DFT results

rVV10 run on C3H3N7S3 in P-1, external pressure of 1.5 GPa finished: mean atomic volume = 12.4 Å3/atom
DFT (r2SCAN) run on Ir21B6Sn2 in Fm-3m, at 20 GPa finished: mean atomic volume = 12.4 Å3/atom
DFT-PBEsol run on Nb2Co3Al3 in P4mm, +0.75% uniaxial strain parallel to [110] finished: mean atomic volume = 13.5 Å3/atom
SevenNet-l3i5 (machine-learned potential) run on Ti3P in I-4 finished: mean atomic volume = 15.4 Å3/atom
DFT (r2SCAN) run on Be5Fe in F-43m finished: mean atomic volume = 8.4 Å3/atom
PET-OMat-S (machine-learned potential) run on TiCu2Al in P4/mmm finished: mean atomic volume = 13.8 Å3/atom; vs observed: TiCu2Al (Fm-3m): volume 13.66 Å³/atom (diffraction)
LAK run on SrZrP2O8 in P-3m1 finished: mean atomic volume = 14.2 Å3/atom
r²SCAN+rVV10 run on TlAuSe in P4/nmm finished: mean atomic volume = 24.4 Å3/atom
rVV10 run on C7H5Br2NO2 in P-1 finished: mean atomic volume = 12.0 Å3/atom; vs observed: volume 12.35 Å³/atom (293 K, diffraction)
DFT-PBEsol run on hcp Co in P63/mmc, spins parallel finished: mean atomic volume = 10.3 Å3/atom; vs observed: Co (P63/mmc): volume 11.08 Å³/atom (diffraction)
DFT-PBEsol run on CaSiP2O8 in C2/c, -1.2% uniaxial strain parallel to [001] finished: mean atomic volume = 11.0 Å3/atom
rVV10 run on C12H8N2Te4 in P-1, biaxial ε_∥ = +1%, (001) plane finished: mean atomic volume = 13.3 Å3/atom
PET-OMat-S (machine-learned potential) run on LuB12 in Fm-3m finished: mean atomic volume = 8.0 Å3/atom
r²SCAN+D3(BJ) run on BiSF in P63mc finished: mean atomic volume = 21.3 Å3/atom
DFT (r2SCAN) run on SrMg3Ge8O20 in Pm finished: mean atomic volume = 10.5 Å3/atom
DFT (r2SCAN) run on Sc3Hf2ZrRu3Ir3 in Imm2 finished: mean atomic volume = 16.8 Å3/atom